Simulation summary

Calculations on ZrTaCoSi2 (I-4m2) with PET-OMat-S (machine-learned potential) yield a cell volume per atom of 15.8 A^3/atom.

With WC, we obtain for KNaGa₂O₄ (P1) a cell volume per atom of 11.5 A^3/atom.

With GGA-PBEsol, we obtain for Ga₆N₅P (Cm) ((001) in-plane biaxial strain of +3%) an E_strained − E_unstrained of 19.75 meV per atom and a mean biaxial stress (tension positive) of 8.120 GPa.

With PET-MAD-S 1.6+D3(BJ) (machine-learned potential), we obtain for Al3AsSb2 (Imm2) a bulk modulus B0 of 57 GPa.

Calculations on MnBi (P6₃/mmc) (pressurized to 1.5 GPa) with GGA-PBEsol yield a density of states within about 0.2 eV of the Fermi energy of 0.513 states/eV per atom, a mean Fermi velocity ⟨vF⟩ of 5.527 10⁵ m/s, a spin polarisation near the Fermi level of 4.58 % and a largest local spin magnetic moment μ_spin of 3.227 μ_B. As measured, MnBi (P63/mmc) at ambient pressure has an ordered moment of 3.5 μB (single crystal, for Mn, 300 K, single-crystal neutron diffraction).

With GGA-PBE, we obtain for vacancy-ordered double perovskite Cs₂WCl₆ a cell volume per atom of 29.9 A^3/atom. When Cs2WCl6 (Fm-3m) is measured, the volume is 29.87 Å³/atom (293 K, diffraction).

Calculations on KNi2Se2 (I4/mmm) (+1.6% biaxial strain in the (001) plane) with GGA-PBEsol yield a calculated Eg of 0.00 eV. When unstrained KNi2Se2 (I4/mmm) is measured, the band gap is 0 eV (a metal, no gap).

With rigid-ion Morse (force field), we obtain for MgZn₂O₃ (P3m1) ((0001) in-plane biaxial strain of +1.5%) an E_strained − E_unstrained of 2.416 meV per atom and a mean biaxial stress (tension positive) of 2.069 GPa.